Q: What does DFT-r2SCAN give for Ga₄CO₄ (space group Cmc2₁)?
A: The ρ is 4.823 g cm⁻³, the mean NN distance is 1.875 Å, the a-axis length is 5.952 Å, the b-axis lattice constant is 8.778 Å, the unit-cell edge length c is 9.356 Å and the average nearest-neighbor distance around Ga (CN = 4) is 1.904 Å.

Task: estimate the optB86b-vdW result for InAgCu₂Sn₈ (space group I4/mmm).
Answer: D(E) averaged from about 0.4 eV below to about 0.4 eV above EF 0.435 states/eV per atom

Task: estimate the SCAN0 result for strontium yttrium niobate (space group C2/m).
Answer: theoretical direct gap Eg,dir 5.998 eV
Experiment gives Sr2YNbO6 (P21/c) a band gap of 3.9 eV (powder, diffuse reflectance).

Task: estimate the DFT (LDA) result for K₃InI₄ (space group I4/mmm) (+3% uniaxial deformation along [100]).
Answer: volume per atom 40.4 Å³/atom

Task: estimate the PET-OMat-S (machine-learned potential) result for PbHg₃TeSe₃ (space group Cm).
Answer: lowest zone-center optical phonon frequency (negative if imaginary) 16.71 1/cm

Q: What does DFT-r2SCAN give for HfTa₃C₄ (space group Pm-3m)?
A: The volume per atom is 11.4 Å³/atom.

Task: estimate the MS-PBEl result for BaSrAl₄ (space group F-43m).
Answer: E_f -0.21 eV/atom

Task: estimate the HISS result for FeCo2In4 (space group I4/mmm) (remark: doubtful).
Answer: volume per atom 19.3 Å³/atom